Calculated properties

orthorhombic Ho2Se3 [No. 70] was studied in HSE06 hybrid DFT (remark: 4f levels left out), where its calculated VBM–CBM gap equals 1.97 eV. double perovskite CdBa2TeO6 was studied in HSE06 hybrid DFT, where its calculated VBM–CBM gap equals 2.97 eV. Measurements on CdBa2TeO6 (I4/m) find a band gap of 3.3 eV (powder, diffuse reflectance). Within r2SCAN meta-GGA, cubic Pd3LaTe4 [No. 223] is found to have a calculated VBM–CBM gap of 0.00 eV. monoclinic Ta6BaO16 [No. 8] was studied in r2SCAN meta-GGA, where its calculated VBM–CBM gap equals 2.85 eV. vacancy-ordered double perovskite Rb2PdBr6 [Fm-3m] was studied in r²SCAN+rVV10, where its calculated VBM–CBM gap equals 0.57 eV. Within r²SCAN+U, triclinic V5Nd4Si4O22 [No. 2] (remark: 4f levels left out) is found to have a calculated VBM–CBM gap of 0.34 eV. monoclinic Al2Ga4O9 [No. 12] was studied in HSE06 hybrid DFT, where its calculated VBM–CBM gap equals 4.85 eV. Within r2SCAN meta-GGA, trigonal Ti2CF2 [No. 164] is found to have a calculated VBM–CBM gap of 0.00 eV. Ag2HfTe3 [C2/m] was studied in HSE06 hybrid DFT, where its calculated VBM–CBM gap equals 1.07 eV. monoclinic Bi2SeO10Te2 [No. 15] was studied in HSE06 hybrid DFT, where its calculated VBM–CBM gap equals 4.85 eV. monoclinic HgAg2SiSeS3 [No. 7] was studied in r²SCAN+rVV10, where its calculated VBM–CBM gap equals 1.28 eV. orthorhombic Hf4SrN6 [No. 63] was studied in DD-r²SCANH with spin-orbit coupling, where its calculated VBM–CBM gap equals 1.52 eV. Within HSE06 hybrid DFT, NaDyW2O8 [I-4] (remark: 4f levels left out) is found to have a calculated VBM–CBM gap of 5.40 eV. Within r²SCANh, orthorhombic CdBaO2 [No. 62] is found to have a calculated VBM–CBM gap of 2.20 eV. orthorhombic Pb3CaSe4 [No. 65] was studied in G0W0 with spin-orbit coupling, where its calculated VBM–CBM gap equals 0.57 eV. Within HSE06 hybrid DFT, rhombohedral Nb4Pb3O13 [No. 160] is found to have a calculated VBM–CBM gap of 3.94 eV. When Nb4Pb3O13 (phase not stated) is measured, the band gap is 2.95 eV. orthorhombic VPrO3 was studied in HSE06 hybrid DFT (remark: 4f levels left out), where its calculated VBM–CBM gap equals 2.74 eV. Within HSE06 hybrid DFT, Cu2InAlSe4 [I-4] is found to have a calculated VBM–CBM gap of 1.47 eV. Within PBE0, tetragonal Au8CuAg7F32 [No. 97] is found to have a calculated VBM–CBM gap of 2.71 eV. orthorhombic V5Ge4 [No. 19] was studied in r2SCAN meta-GGA, where its calculated VBM–CBM gap equals 0.00 eV. Na2Se2O7 [P-1] was studied in DD-r²SCANH with spin-orbit coupling, where its calculated VBM–CBM gap equals 7.67 eV. Within HSE06 hybrid DFT, orthorhombic Bi2Se3 is found to have a calculated VBM–CBM gap of 1.54 eV. In the lab, Bi2Se3 (phase not stated) shows a band gap of 0.3 eV (bulk, approximate). monoclinic Nb2La5O12 [No. 12] was studied in r2SCAN meta-GGA, where its calculated VBM–CBM gap equals 1.00 eV. Within HSE06 hybrid DFT, tetragonal LiNaS [No. 129] is found to have a calculated VBM–CBM gap of 4.28 eV. orthorhombic SnBa2Te5 [No. 62] was studied in HSE06 hybrid DFT, where its calculated VBM–CBM gap equals 0.20 eV. Ba3Lu4O9 [R32] was studied in HSE06 hybrid DFT, where its calculated VBM–CBM gap equals 4.72 eV. Experimentally, Ba3Lu4O9 (R3) has a band gap of 5.64 eV (powder, diffuse reflectance). cubic PtTcHf2 [No. 225] was studied in r2SCAN meta-GGA, where its calculated VBM–CBM gap equals 0.00 eV. Within GW (G0W0@r²SCAN), CsCdP [P4/nmm] (start: r²SCAN) is found to have a calculated VBM–CBM gap of 1.20 eV. Within HSE06 hybrid DFT, tetragonal Al2BiSe4 [No. 126] is found to have a calculated VBM–CBM gap of 2.97 eV. orthorhombic VGa2O4 [No. 74] was studied in HSE06 hybrid DFT, where its calculated VBM–CBM gap equals 0.55 eV. zinc-blende MgSe [F-43m] was studied in HSE06 hybrid DFT, where its calculated VBM–CBM gap equals 3.67 eV. Experiment gives MgSe (F-43m) a band gap of 4.05 eV (zinc blende, 300 K). Within HSE06 hybrid DFT, Ag2MoO4 [P-1] is found to have a calculated VBM–CBM gap of 2.68 eV. As measured, Ag2MoO4 (Fd-3m) has an optical gap of 3.38 eV (the highest of five samples, the lowest being 3.30 eV, at an unstated temperature, by diffuse reflectance, on a powder).